NiAgAl2 (P4/mmm) | GGA-PBEsol | formation energy -0.4 eV per atom
Be3ZnTe4 (P-43m), Be-site Au (Au_{Be}), 1 in 12 | HSE | theoretical widest gap near the Fermi level 2.327 eV | theoretical gap between filled and empty levels 0.000 eV
(110) KTlSe3 surface (Cmc21), 18.0 Å film | HSE | electron affinity 3.7 eV
Sr2ZnAsBi (P-1), Sr-site Ca (Ca_{Sr}) (3-fold site), 1 in 12 | r²SCAN+SOC (remark: doubtful: it includes the strain energy of another functional's geometry) | substitution energy 0.2 eV
(101) rutile SnO2 surface (P42/mnm), 5.3 Å film | HSEsol | ionization energy 8.5 eV; vs lab value: SnO2 (rutile, P42/mnm): ionisation energy = 8.5 eV
GaAl5PAs5 (R3), neutral As vacancy defect (Vac_{As}) (site 1 of 3), 24-atom cell | SCAN (remark: doubtful) | net spin moment of the cell 1 μB
TiMo4 (R-3m), Ti-site Ag (Ag_{Ti}), 1 in 7 | HSE | substitution energy 3.0 eV
NaAlSe2 (C2/c) | r²SCAN | lattice constant a 8.721 Å | lattice constant b 9.178 Å | lattice constant c 6.239 Å
SnSi4C3Ge2 (P3m1), C-site P (P_{C}) (next to 1 Si), 1 in 9 | DFT-LDA (remark: doubtful: it includes the strain energy of another functional's geometry) | substitution energy 0.5 eV
CsKCdSn (Amm2), neutral K antisite on the Cs site (K_{Cs}), 32-atom cell, from the pure elements | rev-vdW-DF2 (remark: doubtful: it includes the strain energy of another functional's geometry) | formation energy 0.0 eV
Ni2Cu (I41/amd) | GGA-PBEsol | density of states within about 0.4 eV of the Fermi level 1.382 states/eV per atom | spin polarisation near the Fermi level -43.12 % | largest spin moment on one atom 0.473 μB
(100) Ca4PdIn surface (C2/c), 8.5 Å film | r²SCAN | mean distance to the nearest neighbour 3.063 Å | distance between the film's outermost nuclei 7.252 Å | shortest distance between two atoms 2.855 Å
ScCrS3 (R-3), neutral Sc vacancy defect (Vac_{Sc}), 30-atom cell, from the pure elements | GGA-PBEsol | formation energy 5.8 eV
(001) CrAl2 surface (I41/amd), 17.3 Å film | DFT-LDA | density of states within about 0.2 eV of the Fermi level 0.605 states/eV per atom | spin polarisation near the Fermi level 15.53 % | largest spin moment on one atom 3.484 μB
MnFeGa (I4mm) | r²SCAN (remark: doubtful: it relaxed to a cell whose proportions differ from the given one's by over 8%) | longitudinal speed of sound in a polycrystal 5.278 km/s | transverse speed of sound in a polycrystal 2.941 km/s | elastic Debye temperature 407.2 K
KFeMo2O8 (P-3m1) | vdW-DF2 | magnetic moment 0.4 μB per atom